DFT results

We ran rev-vdW-DF2 on a neutral Al-on-Ru antisite (Al_Ru) in RuAl2 (I4/mmm, #139) (27-atom cell, Al-rich) (remark: doubtful: it includes the strain energy of another functional's geometry) and found that its defect formation enthalpy ΔHf is 0.64 eV.

When a two-dimensional (2D) nanosheet of PbSnS2 (P2_1/m, #11) (1 layer) is calculated with HSE, the computed minimum vertical band gap is 2.133 eV.

We ran GGA-PBEsol on the neutral Sb vacancy (V_Sb) in BaSb2O6 (P-31m, #162) (27-atom cell) and found that its net spin magnetization integrated over the cell is 5 μ_B and its maximum local spin moment is 0.575 μ_B.

When Sn3Si2Ge (I-4m2, #119) is calculated with GFN1-xTB (tight binding), the polycrystalline transverse sound velocity is 2.109 km/s and the Debye temperature from elastic constants is 233.3 K.

We ran HSE06@PBE on the (11-20) surface plane of CdZnSe2 (R3m, #160) (6.1 Å film) and found that its computed energy gap is 2.61 eV. As measured, bulk CdZnSe2 (alloy, F-43m) has a band gap of 2.1 eV (experimental value quoted from Adachi's 2009 compilation).

When a two-dimensional (2D) nanosheet of 2H-WS2 (3 layers) is calculated with rev-vdW-DF2, the effective mass of electrons is 0.59 m₀.

We ran GGA-PBEsol on Cd2AlGa3Se8 (C2, #5) and found that its volume is 25.3 Å³ per atom.

We ran PET-OMAD-S (machine-learned potential) on the (001) surface of CaWO4 (I41/a) (8.6 Å film) and found that its surface energy per unit area is 0.49 J m⁻².

We ran GGA-PBEsol on the (100) surface plane of Be2Cd3S4Te (I-4m2, #119) (5.8 Å film) and found that its nearest-neighbor distance averaged over all atoms is 2.283 Å, its film thickness measured between the outermost atomic centers is 4.992 Å and its shortest nearest-neighbor distance is 2.044 Å.

We ran SevenNet-0 (machine-learned potential) on the (100) surface plane of Al3P2As (Imm2, #44) (5.8 Å film) and found that its surface energy per unit area is 0.75 J m⁻².

When the (11-20) surface plane of δ-WN (8.6 Å film) is calculated with GGA-PBEsol, the WF is 4.57 eV. When WN (phase not stated) is measured, the work function is 5 eV.

When MgGeTi2O6 (R3, #146) is calculated with DFT-LDA (remark: doubtful: it includes the strain energy of another functional's geometry), the mixing enthalpy with respect to R-3 GeTiO3 and R-3 MgTiO3 is 61.34 meV atom⁻¹.

When the (11-20) surface plane of θ-TaN (5.9 Å film) is calculated with optB86b-vdW, the WF is 4.59 eV. When TaN (phase not stated) is measured, the work function is 4.3 eV (film, approximate, gate metal).

When the (100) surface of YCo2Ge2 (I4/mmm) (7.8 Å film) is calculated with GGA-PBE (remark: doubtful: it includes the strain energy of another functional's geometry), the surface energy per unit area is 1.77 J m⁻².

We ran HSEsol on the (100) surface plane of KLaHf2O6 (Imm2, #44) (11.7 Å film) and found that its computed energy gap is 5.24 eV.

When the (010) surface of As2STe2 (Cm) (3.9 Å film) is calculated with DFT-LDA, the computed minimum vertical band gap is 1.227 eV.